1. cubic perovskite potassium magnesium hydride: PET-OMAD-S (machine-learned potential) (remark: without LO-TO splitting) highest-frequency Γ mode without LO–TO splitting 1218 1/cm
2. ZrWN in P3m1, #156: MACE-MPA-0 (machine-learned potential) (remark: without LO-TO splitting) highest-frequency Γ mode without LO–TO splitting 350 1/cm
3. MoRuCo2 in P4/mmm, #123: GGA-PBEsol (remark: without LO-TO splitting) highest-frequency Γ mode without LO–TO splitting 238 1/cm
4. AlB2-type scandium diboride in P6/mmm, #191: GGA-PBE (remark: without LO-TO splitting) highest-frequency Γ mode without LO–TO splitting 741 1/cm
5. hcp Hf in P63/mmc, at 1.5 GPa: GGA-PBEsol (remark: without LO-TO splitting) highest-frequency Γ mode without LO–TO splitting 110 1/cm
6. antifluorite Li2S in Fm-3m, +4.5% shear strain between [110] and [001]: PET-OMAD-S (machine-learned potential) (remark: without LO-TO splitting) highest-frequency Γ mode without LO–TO splitting 388 1/cm; vs expt.: unstrained Li2S (Fm-3m): highest zone-centre phonon 373 cm⁻¹ (powder, Raman spectroscopy)
7. wurtzite zinc monosulfide, under uniaxial strain of +1% in the [0001] direction: PET-OMat-S (machine-learned potential) (remark: without LO-TO splitting) highest-frequency Γ mode without LO–TO splitting 316 1/cm; vs expt.: unstrained ZnS (F-43m): highest zone-centre phonon 277 cm⁻¹ (Raman scattering at room temperature)
8. Mo2CSi in Pmm2, #25: MACE-MPA-0 (machine-learned potential) (remark: doubtful: it relaxed to a cell whose proportions differ from the given one's by over 8%; without LO-TO splitting) highest-frequency Γ mode without LO–TO splitting 422 1/cm
9. zirconium(III) nitride (ZrN) in Fm-3m, #225, in the ZrC lattice: r2SCAN meta-GGA (remark: without LO-TO splitting) highest-frequency Γ mode without LO–TO splitting 410 1/cm
10. ordered Ta0.5Nb0.5Mo in Fm-3m, #225: PET-MAD-S 1.6 (machine-learned potential) (remark: without LO-TO splitting) highest-frequency Γ mode without LO–TO splitting 204 1/cm
11. calcium dicarbide (CaC2) in I4/mmm, #139, +2.4% equibiaxial strain in (100), other strain components zero: GGA-PBEsol (remark: without LO-TO splitting) highest-frequency Γ mode without LO–TO splitting 1856 1/cm; vs expt.: unstrained CaC2 (I4/mmm): highest zone-centre phonon 1858 cm⁻¹ (Raman)
12. rock salt sodium hydride: GGA-PBEsol (remark: without LO-TO splitting) highest-frequency Γ mode without LO–TO splitting 522 1/cm; vs expt.: highest zone-centre phonon 500.3 cm⁻¹ (powder, zone-centre TO phonon)
13. 2H-AgCoO2 in P63/mmc: GGA-PBEsol (remark: without LO-TO splitting) highest-frequency Γ mode without LO–TO splitting 647 1/cm
14. BaAlGeH in P3m1, #156: PET-OMAD-S (machine-learned potential) (remark: without LO-TO splitting) highest-frequency Γ mode without LO–TO splitting 1229 1/cm; vs expt.: highest zone-centre phonon 1250 cm⁻¹ (powder, infrared and inelastic neutron scattering)
15. SrSn2Si2 in P-3m1, #164: GGA-PBEsol (remark: without LO-TO splitting) highest-frequency Γ mode without LO–TO splitting 271 1/cm
16. CsCl-type IrAl: GGA-PBE (remark: without LO-TO splitting) highest-frequency Γ mode without LO–TO splitting 280 1/cm
17. fluorite-type strontium dichloride, external pressure of 1.5 GPa: PET-OMAD-S (machine-learned potential) (remark: without LO-TO splitting) highest-frequency Γ mode without LO–TO splitting 190 1/cm
18. zinc blende Si0.5Ge0.5, (001) in-plane biaxial strain of -0.8%: GGA-PBE (remark: without LO-TO splitting) highest-frequency Γ mode without LO–TO splitting 404 1/cm; vs expt.: Si0.5Ge0.5 (diamond-type random alloy, Fd-3m): highest zone-centre phonon 490 cm⁻¹ (film, 300 K, Raman scattering)
19. GaInBP3 in P3m1: PET-OMAD-S (machine-learned potential) (remark: without LO-TO splitting) highest-frequency Γ mode without LO–TO splitting 706 1/cm
20. hexagonal close-packed elemental ruthenium: EAM (force field) (remark: without LO-TO splitting) highest-frequency Γ mode without LO–TO splitting 318 1/cm
21. half-Heusler LiAlSi, external pressure of 5 GPa: GGA-PBEsol (remark: without LO-TO splitting) highest-frequency Γ mode without LO–TO splitting 409 1/cm
22. KZnAs in P63/mmc: GGA-PBEsol (remark: without LO-TO splitting) highest-frequency Γ mode without LO–TO splitting 243 1/cm
23. ScAu2Mg in Fm-3m, #225: GGA-PBEsol (remark: without LO-TO splitting) highest-frequency Γ mode without LO–TO splitting 252 1/cm
24. A15 Mo3Ge: PET-OMAD-S (machine-learned potential) (remark: without LO-TO splitting) highest-frequency Γ mode without LO–TO splitting 272 1/cm